Simulation summary

monoclinic As4Zr7 (C2/m) | DFT-r2SCAN | elongation ratio of the Wulff shape: 1.02 | flatness of the Wulff polyhedron: 1.1 | fraction of the Wulff shape covered by the predominant {hkl} family: 11 % | mean specific surface energy of the Wulff polyhedron: 1.62 J m⁻² | E_f of a 5 nm nanoparticle: -0.871 eV atom⁻¹ | particle sphericity from the Wulff construction: 0.95
Cu2BeSiTe4 (I-42m) | the study of doping limits (r2SCAN, against HSE06's band edges) | n-type dopability limit below the conduction-band minimum (CBM): 0.69 eV | lowest Fermi level attainable by p-type doping, referenced to the VBM: -0.25 eV | lower of the n-type and p-type doping limits: -0.25 eV
X2-O5Sc2Si | DFT-r2SCAN | volumetric mass density: 3.51 g cm⁻³ | E_hull (compound itself excluded from the hull): 15 meV per atom | crystal binding energy relative to isolated atoms: 6.92 eV atom⁻¹; vs experiment: density = 3.52 g/cm³ (monoclinic C2/c, single crystal)
orthorhombic CuInS2 (Pna2_1) | the study of doping limits (r2SCAN, against HSE06's band edges) | n-type dopability limit below the conduction-band minimum (CBM): -0.21 eV | lowest Fermi level attainable by p-type doping, referenced to the VBM: -0.16 eV
(10-1)-oriented triclinic Bi4Sb2Zn3 surface (P-1) | r2SCAN+rVV10 (remark: perhaps lowered by a distortion) | E_surf: 0.48 J m⁻²
Ta2Ni3Se8 (Pbam) | DFT-HSE06 | calculated lowest direct bandgap: 1.01 eV | calculated SOC-corrected band gap: 0.76 eV
triclinic Cd16MgSe8Te24Zn16 (P1), ISPIN = 1 | r2SCAN+rVV10 | volumetric mass density: 5.68 g cm⁻³ | crystal binding energy relative to isolated atoms: 2.57 eV atom⁻¹
(110)-oriented monoclinic La4O8Sn surface (C2/m) | r2SCAN+U+rVV10 | ionization potential (IP): 4.19 eV
rhombohedral CrF6Rb (R-3) | r2SCAN+rVV10 | atomic volume: 14.2 Å³/atom
orthorhombic AgAlSeTe (I2_12_12_1), neutral vacancy on the tellurium sublattice (V_Te), μ_Te at the Te-rich limit | r2SCAN+rVV10 | defect formation enthalpy ΔHf: 2.58 eV
Sr11SnV24O72 (Pm) | DFT-r2SCAN | magnetic moment per atom: 0.00 Bohr magnetons per atom
monoclinic Mo3Na2O16Te3 (C2) | DFT-r2SCAN | STH level depth: 1.31 eV | stabilisation energy of the self-trapped hole relative to the delocalised hole: 0.45 eV
(010)-oriented orthorhombic FePd5 surface (Cmmm) | RPBE | DFT-RPBE adsorption energy E_ads of H: -0.30 eV | DFT-RPBE adsorption energy E_ads of S: -1.543 eV | hydrogen adsorption energy minus sulfur adsorption energy calculated with the RPBE functional: 1.25 eV
tetragonal FeIr2Ta (P4/mmm), neutral vacancy on the iron sublattice (V_Fe) | DFT-r2SCAN | vacancy-induced Δμ_tot: 2.77 Bohr magnetons
rhombohedral F6SiZn (R-3) | r2SCAN+rVV10 | formation energy from the elements: -3.15 eV atom⁻¹
(101)-oriented tetragonal ordered Cd0.5Zn0.5SnAs2 surface (I-4) | DFT-r2SCAN | E_surf: 0.58 J m⁻²
Li2CuAs (P63/mmc) | optB86b-vdW | magnetic moment per atom: 0.00 Bohr magnetons per atom
BaSr23Zr4O32 (Cmmm) | a learned potential, harmonic, on a structure that the potential relaxed and DFT didn't | MLIP-predicted lowest ω_opt(Γ) (< 0 if imaginary): 54 cm-1 | highest zone-centre mode wavenumber from an ML force field neglecting LO/TO splitting: 582 cm-1 | MLIP-predicted frequency of the softest cell-doubling mode (negative for an unstable mode): 49 cm-1 | wavenumber of the largest imaginary mode from a machine-learned force field (written as negative, 0 if absent): 0 cm-1 | phonon ω_max (MLIP): 583 cm-1 | average vibrational frequency calculated with a machine-learned force field: 262 cm-1
(100)-oriented monoclinic F3Nb2O2 surface (C2/c) | DFT-r2SCAN (remark: may be polar) | E_surf: 0.93 J m⁻²
AgSbTe2 (R-3m) | r2SCAN+rVV10 (remark: with most of the surface rearranged) | elongation ratio of the Wulff shape: 1.16 | flatness of the Wulff polyhedron: 1 | mean specific surface energy of the Wulff polyhedron: 0.406 J m⁻² | E_f of a 5 nm nanoparticle: -0.011 eV atom⁻¹ | particle sphericity from the Wulff construction: 0.95
cubic ordered Mg0.75Zn0.25Te (P-43m) | G0W0@r2SCAN | calculated minimum direct gap minus fundamental gap from G0W0, excluding exciton binding: 0.00 eV
tetragonal Al2Se4Te (I4/m), neutral vacancy on the tellurium sublattice (V_Te), μ_Te at the Te-rich limit | r2SCAN+rVV10 | defect formation enthalpy ΔHf: 1.61 eV
(001)-oriented monoclinic ordered NiSn0.75Si0.25 surface (P2_1/m), ISPIN = 1 | DFT-r2SCAN | E_surf: 0.83 J m⁻²
triclinic F36MoY11 (P1) | DFT-r2SCAN (remark: the magnetic order is undecided) | maximum local magnetic moment: 1.76 Bohr magnetons | spontaneous magnetization: 0.06 T | min(E_non-FM) − EFM: 0.0 meV per magnetic atom
cubic Ca6OSn2 (Fm-3m) | QSGW | Eg^dir (QSGW): 1.08 eV
monoclinic HgO7S2 (P2_1/c) | DFT-HSE06 | calculated bandgap energy: 4.62 eV
LiMg2Ag2 (Cmcm), (150) surface | DFT-r2SCAN | E_surf: 0.93 J m⁻²
(131)-oriented β-LaS3Yb surface | r2SCAN+rVV10 | E_surf: 0.91 J m⁻²
orthorhombic CuGd2NaS4 (Cmcm) | DFT-HSE06 | calculated lowest direct bandgap: 1.98 eV | calculated SOC-corrected band gap: 1.88 eV
tetragonal CuGa3La (P4/nmm) | DFT-r2SCAN | atomic volume: 19.3 Å³/atom; vs experiment: CuGa3La (I4mm): volume = 19.17 Å³/atom (293 K, diffraction)
triclinic Cr8Cu7NiO32 (P-1) | r2SCAN+U | volumetric mass density: 4.23 g cm⁻³ | E_hull (compound itself excluded from the hull): 5 meV per atom
monoclinic ordered CuGaTe1.5S0.5 (C2) | HSE06 with spin-orbit coupling where it matters, at 300 K | m*_DOS,h (HSE06): 0.55 m_e